First-principles data

According to PBE, the (11-20) surface plane of NiAs-type CrSb [P63/mmc, hexagonal] (8.0 Å thin film) has a theoretical energy band gap of 0.00 eV. In experiments on bulk CrSb (P63/mmc), the band gap is 0 eV (a metal, no gap).
According to PET-OMat-S (machine-learned potential), the (11-20) surface of YCuTe2 [P3m1] (4.3 Å film) has a specific surface energy of 0.34 J m⁻².
According to PBEsol, the (11-20) surface plane of ScAlN2 [R-3m, rhombohedral] (9.1 Å thin film) has an electron affinity χ of 2.94 eV.
According to PBEsol, Zr3Sn3N8 [R-3m, rhombohedral] has a mean atomic volume of 13.4 A^3/atom.
According to PBEsol, Lu4SO5 [C2, monoclinic] has an average high-frequency dielectric constant of 4.826 and a long-wavelength refractive index n∞ averaged over polarisation directions of 2.197.
According to LDA, the (111) surface plane of Cu3Au-type Au3Li (11.5 Å thin film) (remark: doubtful: it includes the strain energy of another functional's geometry) has a specific surface energy of 1.20 J m⁻².
According to PBEsol, the (010) surface plane of Na2CdSnSe4 [C2/m, monoclinic] (6.0 Å thin film) has an avg. NN distance rNN of 2.648 Å, a slab thickness between the outermost nuclei of 4.461 Å and a minimum distance between any two atoms of 2.459 Å.
According to PBEsol, the (11-20) surface plane of TaNbC2 [P-6m2, hexagonal] (9.1 Å thin film) has a work function Φ of 3.98 eV.
According to PBE, P substituting for Ge in SiGe [R-3m] (under -1% of biaxial strain in the (0001) plane ({111} on the underlying cubic axes), 1 in 14) (remark: doubtful: it includes the strain energy of another functional's geometry) has a substitutional energy of 0.23 eV.
At the r2SCAN+rVV10 level, a Ga_Ge center (6-fold site) in CoNi3Ge2Si2 [Pm, monoclinic] (12.5% Ga-doped) shows a DOS near EF (about ±0.4 eV) of 0.289 states/eV per atom.
According to HSE06@PBE, a S_N center (site 2 of 2) in BN [P-6m2, hexagonal] (1-in-18 replacement) has a theoretical largest eigenvalue gap in the neighborhood of the Fermi level of 3.591 eV, a theoretical gap between the highest occupied and lowest unoccupied levels of 1.043 eV, a M_tot per cell of 1 μB and a maximum local spin moment of 0.059 μB. Experimentally, undoped BN (P-6m2) has an optical gap of 6.04 eV (deep-UV cryogenic micro-photoluminescence of the exciton).
At the PBEsol level, C substituting for N (site 4 of 4) in Sn3N4 [P31c] (1 in 16) shows a substitutional energy of 2.98 eV.